First-principles data

| Formula | Symmetry | System | Theory | Average volume per atom [Å³ per atom] | experiment |
|---|---|---|---|---|---|
| PbBi5 | P-62m | - | PBEsol | 30 | - |
| CaPd5 | P6/mmm | - | SevenNet-0 (machine-learned potential) | 19 | volume 16.15 Å³/atom (diffraction) |
| ordered Hf$_{0.4}$Zr$_{0.6}$O$_{2}$ | I4/mmm | (001) biaxial strain, ε = -1.5% | MACE-MPA-0 (machine-learned potential) | 11 | - |
| In$_{2}$SbBi | P4mm | +2.25% [100] uniaxial strain | PBE+D3(BJ) | 29 | - |